Within MS2, Cd4MgSe2Te3 (R3m, #160) is found to have a calculated band gap Eg of 0.67 eV. WZrGeS6 (P3m1, #156) was studied in TPSS, where its calculated band gap Eg equals 0.00 eV. ZnCd2STe2 (P3m1) was studied in N12 (remark: doubtful: the gap is so narrow that the bands may be crossed or inverted), where its calculated band gap Eg equals 0.10 eV. Within r2SCAN, Cd2AuZr (P4/mmm, #123) (on the lattice of ZrAuIn2) is found to have a calculated band gap Eg of 0.00 eV. PSe2S3F (P1, #1) was studied in GW (G₀W₀@r2SCAN), where its calculated band gap Eg equals 2.12 eV. Within rev-vdW-DF2, TaHf2Se4Te2 (C2/m, #12) is found to have a calculated band gap Eg of 0.00 eV. CoV (Pm-3m, #221) (on the lattice of VRu) was studied in LAK, where its calculated band gap Eg equals 0.00 eV. Within WC, Al2Cu2Pd2ZrHf (P-4m2, #115) is found to have a calculated band gap Eg of 0.00 eV. CoZr3 (Cmcm, #63) (+1.5% shear strain between [010] and [001]) was studied in HSE06, where its calculated band gap Eg equals 0.00 eV. MgSi (Pnma, #62) was studied in HSE06, where its calculated band gap Eg equals 0.00 eV. Experiment gives unstrained MoP2 (orthorhombic Cmc21) a band gap of 0 eV (metallic, no gap). MoP2 (Cmc2_1, #36) (+4.5% shear strain between [001] and [010]) was studied in HSE06, where its calculated band gap Eg equals 0.00 eV. Experimentally, As2Te3 (C2/m) has a band gap of 1.0 eV (298 K). Within HSE06+D3(BJ), rhombohedral As2Te3 is found to have a calculated band gap Eg of 0.25 eV. Within HSE06, Zn3BeS4 (R3m, #160) (+1.6% uniaxial strain along [1-100]) is found to have a calculated band gap Eg of 3.76 eV. ReWSe3Te (P3m1) was studied in rVV10, where its calculated band gap Eg equals 0.00 eV. Experimentally, Ga0.5In0.5Sb (alloy, F-43m) has a band gap of 0.34 eV. InGaSb2 (P-4m2) (4 + 4 superlattice) was studied in r2SCAN (remark: doubtful: the gap is so narrow that the bands may be crossed or inverted), where its calculated band gap Eg equals 0.08 eV. Au4K6BrCl (I4/mmm, #139) was studied in PBEsol+D3, where its calculated band gap Eg equals 0.00 eV. In experiments on unstrained Cu2Sn0.5Si0.5S3 (alloy, Cc), the band gap is 1.4 eV. Within evGW@r2SCAN, SnCu4SiS6 (Cm, #8) (-3.6% biaxial strain in the (001) plane) is found to have a calculated band gap Eg of 1.09 eV. HgZnSi2O6 (R3, #146) was studied in QSGW, where its calculated band gap Eg equals 4.74 eV. In the lab, AuAg3Te2 (cubic petzite, I4132) shows a band gap of 0.58 eV (powder, 300 K, UV-Vis-NIR diffuse reflectance). AuAg3Te2 (R32, #155) was studied in optB88-vdW, where its calculated band gap Eg equals 0.21 eV. Cs2OsO2F4 (C2/m) was studied in WC, where its calculated band gap Eg equals 1.22 eV. Measurements on NbScO4 (P2/c) find an optical gap of 4.8 eV (from a fit with excitons, not a Tauc plot, at room temperature, by diffuse reflectance, on a powder). NbScO4 (C2/m, #12) (+2.4% biaxial strain in the (001) plane) was studied in GW (G₀W₀@PBEsol), where its calculated band gap Eg equals 5.02 eV. GaAuTe2 (I-42d, #122) (+1.2% uniaxial strain along [110]) was studied in HSE06, where its calculated band gap Eg equals 0.27 eV. Within PBEsol, TaWGe2Si2 (Cm, #8) is found to have a calculated band gap Eg of 0.00 eV. ZnNiRuY2 (Imm2, #44) was studied in HSE06, where its calculated band gap Eg equals 0.00 eV. hexagonal Mg3BN3 (-3% biaxial strain in the (0001) plane) was studied in GLLB-SC, where its calculated band gap Eg equals 3.81 eV. Within r2SCAN, Hg2Mg3O5 (I4/mmm, #139) is found to have a calculated band gap Eg of 0.00 eV. Within MS2, ScIn3GaN5 (R3m) is found to have a calculated band gap Eg of 0.46 eV. Within evGW0@r2SCAN, Li2RbCsTe2 (P4mm, #99) is found to have a calculated band gap Eg of 3.88 eV. Within HSE06, SnGaZnSb3 (Imm2, #44) (remark: doubtful) is found to have a calculated band gap Eg of 0.22 eV. 4H-Ge (-0.8% uniaxial strain along [11-20]) was studied in GW (G₀W₀@HSE06), where its calculated band gap Eg equals 0.80 eV. NiFeNbSi2 (I-4m2, #119) (on the lattice of ZrFeNiSi2) was studied in HSE06, where its calculated band gap Eg equals 0.00 eV. Pd2Pt (I4/mmm, #139) was studied in BEEF-vdW, where its calculated band gap Eg equals 0.00 eV.